Computed values

| formula | symmetry | system | experimental value | functional | result |
|---|---|---|---|---|---|
| SbSI | Pnma | - | optical gap = 1.95 eV (paraelectric, 300 K, optical absorption edge) | HSE | calculated widest gap near the Fermi level 2.228 eV; calculated gap between filled and empty levels 2.228 eV |
| β-HfNCl | - | neutral Hf self-interstitial, under +1.6% of biaxial strain in the (0001) plane (on the ordered crystal's own axes), 24-atom cell | undoped HfNCl (β, R-3m): band gap = 3.5 eV (indirect, approximate) | PBE+D3(BJ) | calculated widest gap near the Fermi level 1.861 eV; calculated gap between filled and empty levels 0.000 eV |
| ordered Sn0.25Ge0.5Si0.25O2 | Cmm2 | - | - | DFT-LDA | calculated widest gap near the Fermi level 1.673 eV; calculated gap between filled and empty levels 1.673 eV |
| ordered Cd0.5Mg0.5Te | P3m1 | - | - | HSE | calculated widest gap near the Fermi level 2.254 eV; calculated gap between filled and empty levels 2.254 eV |
| ZrS2 | - | sheet, under +1% of biaxial strain in its plane | - | revPBE | calculated widest gap near the Fermi level 1.206 eV; calculated gap between filled and empty levels 1.206 eV |
| GaS | - | neutral Ga-on-S antisite defect in a sheet, 36-atom cell | - | HSE | calculated widest gap near the Fermi level 0.991 eV; calculated gap between filled and empty levels 0.277 eV; largest spin moment on one atom 0.185 μB |
| LaCl3 | P-3 | S substituting for Cl, 1 in 18 | undoped LaCl3 (P63/m): band gap = 7.0 eV | GGA-PBE | calculated widest gap near the Fermi level 2.493 eV; calculated gap between filled and empty levels 0.666 eV |
| GaAl2PAs2 | P3m1 | - | - | HSE06+D3(BJ) | calculated widest gap near the Fermi level 2.002 eV; calculated gap between filled and empty levels 2.002 eV |
| rhombohedral CrCl3 | R-3 | Mn substituting for Cr, 1 in 8 | undoped CrCl3 (R-3): optical gap = 1.76 eV (single crystal, low-temperature absorbance) | DFT-LDA | calculated widest gap near the Fermi level 0.760 eV; calculated gap between filled and empty levels 0.000 eV |
| A-type Sc2O3 | - | - | Sc2O3 (Ia-3): band gap = 6.3 eV | GGA-PBEsol | calculated widest gap near the Fermi level 3.464 eV; calculated gap between filled and empty levels 3.464 eV |
| Si3Ge2Sn | P3m1 | neutral H interstitial, 24-atom cell | - | HSE | calculated widest gap near the Fermi level 0.323 eV; calculated gap between filled and empty levels 0.000 eV |
| RbKSn2O3 | R-3m | under +1% of biaxial strain in the (0001) plane (on the ordered crystal's own axes) | - | GGA-PBEsol | calculated widest gap near the Fermi level 0.955 eV; calculated gap between filled and empty levels 0.955 eV |
| zinc-blende AlAs | F-43m | Si substituting for Al, 1 in 16 | undoped AlAs (zinc blende, F-43m): band gap = 2.2 eV (300 K) | DFT-LDA | calculated widest gap near the Fermi level 1.393 eV; calculated gap between filled and empty levels 0.000 eV |
| ordered Cd0.5Zn0.5Te | P-4m2 | - | - | r²SCAN | calculated widest gap near the Fermi level 1.337 eV; calculated gap between filled and empty levels 1.337 eV |
| ordered AlP0.75As0.25 | R3m | Te substituting for As, 1 in 4 | - | DFT-LDA | calculated widest gap near the Fermi level 1.103 eV; calculated gap between filled and empty levels 0.000 eV |
| ordered Ge0.25Si0.75 | Pm | - | - | GGA-PBEsol | calculated widest gap near the Fermi level 0.380 eV; calculated gap between filled and empty levels 0.380 eV |